Formula  Symmetry  Case  Method  Remark  Result  experimental value
brookite TiO2  Pbca  -3% uniaxial strain along [001], other dimensions held  HSE06  -  calculated VBM–CBM gap 3.8 eV  unstrained TiO2 (brookite, Pbca): band gap = 3.3 eV (approximate value)
β-silicon carbide  -  -  PBE+D3  doubtful: it includes the strain energy of another functional's geometry  ΔH_f -0.3 eV/atom  formation enthalpy = -64 kJ/mol (3C)
tungsten aluminum nitride (WAlN2)  #156  -1.2% (0001) biaxial strain  PET-OMAD-S (machine-learned potential)  -  volume 11 Å^3/atom  -
lanthanum yttrium nickel selenide (LaYNi2Se6)  #123  -  PBEsol  -  density of electronic states g(E) within roughly 0.2 eV on either side of the Fermi level 0.594 states/eV per atom  -
copper cobalt nickel phosphide (Cu3CoNi2P3)  #38  -0.5% (010) biaxial strain  vdW-DF-C09  -  calculated VBM–CBM gap 0.0 eV  -
RbKAs2F12  #2  -0.8% (001) biaxial strain  MACE-MPA-0 (machine-learned potential)  -  strain energy 0.118 meV/atom; average in-plane stress (σ_xx + σ_yy)/2 (tensile > 0) -0.181 GPa  -
GaAlSbAs  #160  -  MS2  -  calculated direct band gap 0.884 eV  -
W3Ni2Al4 intermetallic  #21  under 7.5 GPa pressure  EAM (force field)  -  volume 15 Å^3/atom  -
LuCuNI  P3m1  -  PBEsol  -  softest optical mode frequency at q = 0 (negative if unstable) 49.14 cm⁻¹  -
NaPb2Se6I  #225  -  PBE  -  ΔH_f 0.3 eV/atom  -
ZrGe2SiO8  Cmmm  -  r2SCAN  -  volume 10 Å^3/atom  -
Sr2ZrTiO6  Pmm2  -  HSE06  -  calculated VBM–CBM gap 4.1 eV  -
Ge3Si3N8  #44  -2% (001) biaxial strain  PBE  -  volume 9 Å^3/atom  -
lanthanum oxychloride  #129  -  PBE  -  volume 20 Å^3/atom  volume = 19.47 Å³/atom (293 K, diffraction)
Na6Fe2O5  P42/mnm  -  PBE+U  -  volume 16 Å^3/atom  -
GeSnO2  #11  -  rev-vdW-DF2  -  density ρ 5.658 g/cc; mean nearest-neighbour distance 2.047 Å; a 5.805 Å; lattice constant b 4.028 Å; unit-cell parameter c 5.919 Å; ∠(a, c) of the conventional cell 108.7 deg  -
lithium scandium cobalt hydride (LiScCoH5)  #129  -  PET-OMat-S (machine-learned potential)  -  bulk elastic modulus 53 GPa  -
titanium molybdenum tantalum selenide (TiMo2TaSe8)  #25  -  LDA+U  -  density of electronic states g(E) within roughly 0.4 eV on either side of the Fermi level 0.437 states/eV per atom  -
GeSiO4  I41/amd  -  HSE06  -  calculated direct band gap 4.088 eV  -
tausonite (strontium titanate)  -  -1.2% axial strain in the [111] direction  LDA  -  mean electronic dielectric constant ε_∞ 6.386  unstrained SrTiO3 (Pm-3m): electronic permittivity = 6.2 (square of refractive index)
copper  -  -  rVV10  -  volume 12 Å^3/atom  volume = 11.50 Å³/atom (diffraction)
Al3As2Sb  I-4m2  -  r2SCAN  -  density ρ 3.908 g/cc; mean nearest-neighbour distance 2.509 Å; a 4.136 Å; unit-cell parameter c 17.51 Å; average Al-site bond length (4 nearest neighbors) 2.533 Å  -
tantalum vanadium nitride (TaVN2)  #156  -2% (0001) biaxial strain  PBE  -  density of electronic states g(E) within roughly 0.2 eV on either side of the Fermi level 0.352 states/eV per atom; ⟨v_F⟩ 2.421 10⁵ m/s; strain energy 9.815 meV/atom; average in-plane stress (σ_xx + σ_yy)/2 (tensile > 0) -6.903 GPa  -
TiVCN  #156  -  PET-OMat-S (machine-learned potential)  -  bulk elastic modulus 274 GPa  -
BAlPSb  #25  -  PBE+D3(BJ)  doubtful: it includes the strain energy of another functional's geometry  ΔH_f 0.1 eV/atom  -
tin silicide (SnSi2)  #225  -  PBE  -  density ρ 4.121 g/cc; mean nearest-neighbour distance 2.839 Å; a 6.556 Å; shortest interatomic distance involving Sn 2.839 Å  -
CoFe  P-6m2  +2.25% shear strain between [0001] and [11-20]  PBE  not the ground state  mean nearest-neighbour distance 2.500 Å; minimum distance from Fe to its nearest neighbors 2.500 Å; longest Fe–neighbour distance in the first coordination sphere 2.567 Å  -
Ru11Co intermetallic  #25  -  PBE  -  volume 14 Å^3/atom  -
InP2N3  #191  -  LDA  -  volume 13 Å^3/atom  -
Ti8CN3  C222  at 4 GPa  PBEsol  -  volume 12 Å^3/atom  -
InGaSeTe  #187  -  PBE+D3(BJ)  -  bulk elastic modulus 28 GPa  -
Ru2Br3I3  #38  -0.8% (100) biaxial strain  PBE+D3(BJ)  -  volume 28 Å^3/atom  -